When MgHf5 in #189 (in the MgAg5 lattice) is calculated with DFT (LDA), the density of states within about 0.2 eV of the Fermi energy is 0.792 states/eV per atom. When Os8Al in #139 is calculated with r²SCAN-L, the calculated band gap is 0.00 eV. When bismuth arsenate (BiAsO4) in #88 is calculated with DFT-PBEsol, the ΔH_f is -1.39 eV atom⁻¹. In the lab, BiAsO4 (phase not stated) shows a formation enthalpy of -795.21 kJ/mol (298.15 K). We ran DFT (LDA) on CaInAlSe4 in #82 ((100)-plane biaxial strain: +2%, cell clamped out of plane) (remark: doubtful) and found that its hole conductivity effective mass (directional harmonic mean) is 1.319 m0. When L12 FePt3 in Pm-3m (+1.6% uniaxial strain along [111]) is calculated with DFT-PBEsol (remark: not the ground state), the magnetization M is 1.07 μ_B/atom. As measured, unstrained Fe0.25Pt0.75 (alloy, Fm-3m) has a saturation moment per atom of 0.94 μB (4.2 K, magnetization). When ScFe6Ge4 in R-3m (spins parallel) is calculated with DFT-r2SCAN, the magnetization M is 1.44 μ_B/atom. When cubic Mn3Ga in Fm-3m is calculated with DFT (LDA), the density of states within about 0.2 eV of the Fermi energy is 1.163 states/eV per atom, the mean Fermi velocity ⟨v_F⟩ is 1.666 10⁵ m/s, the spin polarization near the Fermi level is 80.15 %, the maximum local spin moment is 1.898 μB, the MAE (positive for easy axis) is 0.000 meV per atom and the MAE density (easy axis if positive) is 0.000 MJ/m³. In the lab, Mn3Ga (D0_22, I4/mmm) shows a magnetic anisotropy constant of 1 MJ/m³ (298 K). In the lab, Mn3Ga (I4/mmm) shows an ordered moment of 3 μB (powder, for Mn, neutron diffraction). When Sr2As2O2Se3 in #12 is calculated with MACE-MPA-0 (machine-learned potential), the frequency of the lowest Γ-point optical mode (negative values denote imaginary frequencies) is -80.57 cm⁻¹. When InAu2Al2P5 in C2221 (on the lattice of InGa2Al2P5) is calculated with DFT-HSE06, the calculated band gap is 0.00 eV. When TiMnTe4 in #164 ((0001)-plane biaxial strain: +3%, cell clamped out of plane) is calculated with rev-vdW-DF2, the density of states within about 0.2 eV of the Fermi energy is 0.670 states/eV per atom, the spin polarization near the Fermi level is -19.22 %, the maximum local spin moment is 2.972 μB, the MAE (positive for easy axis) is 0.265 meV per atom, the MAE density (easy axis if positive) is 1.556 MJ/m³ and the μ_orb of the most magnetic element is 0.077 μB. We ran PBEsol+DMFT on La2LuNiAl3Ge2 in #38 and found that its largest screened d-shell local moment in the paramagnetic phase is 0.081 μB, its largest unscreened (instantaneous) d-shell local moment is 1.012 μB and its m*/m_band is 1.071. When AgBi2S3F in P21/m is calculated with DFT-HSE06, the strong-absorption edge at α = 10 × 10⁴ cm⁻¹ is 2.423 eV, the spectral reflectance at 589 nm is 38.73 %, the real refractive index (589 nm) is 4.288, the extinction coefficient at 589 nm is 0.168, the real refractive index (193 nm) is 1.546 and the extinction coefficient at 193 nm is 2.316.